First-principles data

At the GFN1-xTB (tight binding) level, hexagonal Ge₃Si (P-6m2) (uniaxial [0001] strain of +2%) shows a mean atomic volume of 24.0 Å³ per atom.
According to GFN1-xTB (tight binding), orthorhombic Si₁₅C (Amm2) has a mean atomic volume of 20.3 Å³ per atom.
At the PBE level, rhombohedral MgCoTi₂O₆ (R3) shows a mean atomic volume of 10.5 Å³ per atom.
According to SevenNet-0 (machine-learned potential), monoclinic tungstia (P2₁/c) (uniaxial [001] strain of +0.8%) has a mean atomic volume of 14.4 Å³ per atom. Experiment gives unstrained WO3 (P21/c) a volume of 13.24 Å³/atom (diffraction).